First-principles data

Sn2Ge6SeS3Te4 (Pm); PET-OMat-S (machine-learned potential); cell volume per atom: 26.3 Å³/atom
MoTa2Ti (Immm); r2SCAN+SOC; cell volume per atom: 17.1 Å³/atom
SrCoNi2 (R-3m); PBEsol; cell volume per atom: 17.8 Å³/atom
SnNiPt3Pd3 (Amm2); SOGGA; cell volume per atom: 14.6 Å³/atom
zinc-blende boron arsenide; r2SCAN; cell volume per atom: 13.7 Å³/atom [lab value: volume 13.63 Å³/atom (diffraction)]
Sc8Te3S (I4mm); PET-MAD-S 1.6 (machine-learned potential); cell volume per atom: 24.9 Å³/atom
scandium(III) sulfide (R-3c); HSE06; cell volume per atom: 21.1 Å³/atom
triiron aluminide (Immm); PET-OMat-S (machine-learned potential); cell volume per atom: 11.7 Å³/atom